Computed values

crystal; space group; system; method; result; experiment
TaTiW2Mo2; #139; -; LDA; electronic DOS in a window of about ±0.4 eV centered on the Fermi energy 0.742 states/eV per atom; -
As; C2/m; -; r2SCAN+rVV10; atomic volume 21.9 Å³ per atom; As (R-3m): volume = 21.33 Å³/atom (78 K, diffraction)
FeCo3Pd; Imm2; -; HISS; "electronic DOS in a window of about ±0.2 eV centered on the Fermi energy 0.326 states/eV per atom; spin polarization near the Fermi level -44.17 %; maximum local spin moment 3.346 μB"; -
Bi12HfO20; #197; (001) in-plane biaxial strain of +2.4%; PET-OMAD-S (machine-learned potential); "strain energy E_s 7.250 meV atom⁻¹; mean in-plane stress σ_∥ (positive = tensile) 2.855 GPa"; -
ZrSn2Se3S3; #146; -; rev-vdW-DF2; calculated electronic band gap 0.29 eV; -
FePt3Pd3; #8; -; PBEsol; mean bond length between the Pt site and its 12 nearest neighbours 2.739 Å; -
Ba2HfOS3; #71; (001) in-plane biaxial strain of -0.5%; SevenNet-0 (machine-learned potential); "strain energy E_s 0.692 meV atom⁻¹; mean in-plane stress σ_∥ (positive = tensile) -0.916 GPa"; -
Mo2N; I41/amd; +2.4% uniaxial strain along [110]; r²SCAN; "electronic DOS in a window of about ±0.2 eV centered on the Fermi energy 0.661 states/eV per atom; strain energy E_s 8.228 meV atom⁻¹; uniaxial normal stress (compression negative) 9.174 GPa"; -
Co2Ni2Cu3; #44; uniaxial strain ε = -0.5% along [001]; HSE06; "electronic DOS in a window of about ±0.2 eV centered on the Fermi energy 0.342 states/eV per atom; spin polarization near the Fermi level -34.26 %; maximum local spin moment 2.207 μB"; -
C14H8Fe2N6O4S4; #2; under 2 GPa; PBEsol+DMFT; "largest long-lived d-shell local moment in the paramagnetic state 1.242 μB; highest instantaneous on-site magnetic moment of the d electrons 2.022 μB"; -
Mg3Cd2ZnTe6; #115; uniaxial strain ∥ [001]: +1.5%, transverse dimensions constant; HSE06; calculated electronic band gap 2.27 eV; -
ordered SrPb2I5.5Br0.5; #6; -; DD-r2SCANH+SOC; calculated smallest valence-to-conduction band gap at the same k-point 2.724 eV; -